Simulation summary

Crystal, Symmetry, Theory, Result, measured
IrPtBa2N2, #123, r2SCAN meta-GGA, 300 K resistivity of 8-nm-wide square nanowires calculated with the r²SCAN functional 2.3 micro-ohm cm, -
Bi3Ba4, #220, "a learned potential, at 300 K with vibrations, on a structure that the potential relaxed and DFT didn't", volume at 300 K from a machine-learned potential including vibrational effects 42.25 A^3/atom, volume = 41.94 Å³/atom (diffraction)